Calculated properties

full-Heusler LiIrGa2 by SG4 → density of states within about 0.2 eV of the Fermi level 0.379 states/eV per atom, mean Fermi velocity 8.226 10⁵ m/s, Drude plasma energy (mean over directions) 7.410 eV, resistivity times mean free path, ρλ (mean over directions) 8.129 10⁻¹⁶ Ω m²
A15 V3Sn (Pm-3n), +0.5% biaxial strain in the (001) plane by MS1 → volume 15 Å³/atom [lab value: unstrained V3Sn (Pm-3n): volume = 15.35 Å³/atom (diffraction)]
Cd3Zn2SeTe4 (I-4m2) by r2SCAN+rVV10 → formation energy -0.5 eV/atom
NaZn2AlS4 (I-42m) by DFT-HSE06 → elastic constant C33 70.52 GPa, elastic constant C44 33.42 GPa, Poisson's ratio (Hill average) 0.335, longitudinal speed of sound in a polycrystal 5.527 km/s, transverse speed of sound in a polycrystal 2.756 km/s, elastic Debye temperature 332.0 K
Ti3InAl2 (P4/mmm) by DFT-HSE06 (remark: doubtful: it includes the strain energy of another functional's geometry) → formation energy -0.4 eV/atom
cubic rhenium(VI) oxide, at 3 GPa by vdW-DF → density of states within about 0.2 eV of the Fermi level 0.226 states/eV per atom, mean Fermi velocity 8.504 10⁵ m/s, Drude plasma energy (mean over directions) 5.622 eV, resistivity times mean free path, ρλ (mean over directions) 13.22 10⁻¹⁶ Ω m² [lab value: ReO3 (Pm-3m): plasma energy = 5.5 eV (by Drude analysis of optical data, on a bulk sample)]
Ga6AlP5As2 (R3m) by HSE12 → theoretical band gap 2.3 eV
In3GaAlAs5 (R3m) by r2SCAN+D4 → hole mass (harmonic mean over directions) 0.085 m_e
Cs2CdZn2O4 (C2/m) by DFT (LDA) → theoretical band gap 1.3 eV
bismuth oxysulphide (Bi2O2S) (P-3m1), +1% biaxial strain in the (0001) plane by DFT-HSE06 (remark: without LO-TO splitting) → highest zone-center phonon 396 cm-1
Sr2GaPO6 (Fm-3m) by AM05 → electron effective mass 0.24 m_e
Al2SSe2 (I4_1md) by r2SCAN+D3(BJ) → formation energy -1.0 eV/atom
Na2HgSiS4 (I-42m), -4.5% uniaxial strain along [110] by DFT-HSE06 → lowest optical phonon at the zone centre (negative if imaginary) 42.09 cm⁻¹
Ba2BiSb2 (Immm) by DFT-HSE06 → lowest optical phonon at the zone centre (negative if imaginary) 53.18 cm⁻¹
TaSiGe (P3_212) by DFT-HSE06 → formation energy -0.4 eV/atom
RbKZn2P2 (P-3m1) by DFT-PBEsol → elastic constant C13 11.11 GPa, elastic constant C33 54.82 GPa, elastic constant C44 17.92 GPa, Poisson's ratio (Hill average) 0.216, longitudinal speed of sound in a polycrystal 4.704 km/s, transverse speed of sound in a polycrystal 2.831 km/s
orthorhombic zinc germanium dinitride by DFT-r2SCAN → volume 11 Å³/atom [lab value: volume = 11.40 Å³/atom (diffraction)]
InAuSb2 (Cmmm) by DFT-r2SCAN → lattice constant a 5.979 Å, lattice constant b 8.309 Å, lattice constant c 4.217 Å, density 8.803 g/cm³, mean distance to the nearest neighbour 2.824 Å
ordered Cd0.6Hg0.4Se (R3m), +1% biaxial strain in the (10-10) plane by CAM-B3LYP+SOC → theoretical band gap 2.7 eV
Mg2PN3 (Cmc21) by SOGGA11-X → theoretical smallest direct gap 8.059 eV
ordered Ga0.25Al0.75Bi (P-4m2), on the lattice of GaAl3Sb4 by DFT-HSE06 → theoretical smallest direct gap 0.444 eV
LiTaIrAl (F-43m), at 8 GPa by MACE-MPA-0 (machine-learned potential) → volume 14 Å³/atom
nickel thioindate (NiIn2S4) (C2/m) by DFT-HSE06 → largest spin moment on one atom 1.592 μB
K4H2ClBr (P2/m), -1.5% biaxial strain in the (001) plane by r2SCAN+D4 → energy relative to the unstrained cell 1.093 meV/atom, mean in-plane stress, positive in tension -0.424 GPa
PtNiGe2 (Pmc2_1) by DFT-r2SCAN → electron-phonon coupling constant λ 0.274, electrons' mean free path at 300 K 9.605 nm
MgAlSiN3 (P2_1) by DFT-PBEsol → volume 11 Å³/atom
monoclinic arsenic(III) selenide (P2_1/c), -2% uniaxial strain along [001] by HSE06+D3(BJ) → lowest optical phonon at the zone centre (negative if imaginary) 24.60 cm⁻¹
InVO4 (I41/a) by DFT-HSE06 → lowest optical phonon at the zone centre (negative if imaginary) 112.9 cm⁻¹
WPt2Ni (Pmmm) by DFT-r2SCAN → formation energy -0.2 eV/atom
NbV2 (Fd-3m) by DFT-PBEsol → Poisson's ratio (Hill average) 0.431, longitudinal speed of sound in a polycrystal 5.696 km/s, transverse speed of sound in a polycrystal 1.981 km/s, elastic Debye temperature 273.5 K
LiCu2Si (Fm-3m) by AM05 → formation energy -0.2 eV/atom
Cs2NaInCl6 (Fm-3m) by DFT-r2SCAN → density 3.482 g/cm³, mean distance to the nearest neighbour 2.791 Å, lattice constant a 10.55 Å, mean distance from the In site to its 6 nearest neighbours 2.528 Å [lab value: a = 10.53 Å (cubic double perovskite, 300 K, powder X-ray diffraction refinement)]